crystal & space group & theory & remark & result & lab value \\
\hline
T′-Nd2CuO4 & I4/mmm & HSEsol & of the electrons alone, at long wavelengths & refractive index 2.20; birefringence 0.280 & - \\
rhombohedral B$_6$O & R-3m, no. 166 & BLYP & - & lattice constant a 5.415 Å; lattice constant c 12.386 Å & a = 5.386, c = 12.319 Å (diffraction) \\
CoB & Pnma & BEEF-vdW & - & spin moment of Co 0.00 μB & - \\
Heusler Pd$_2$HfAl & Fm-3m, no. 225 & rVV10 & - & lattice constant a 6.463 Å & a = 6.376 Å (L2_1 Heusler, polycrystal, powder XRD) \\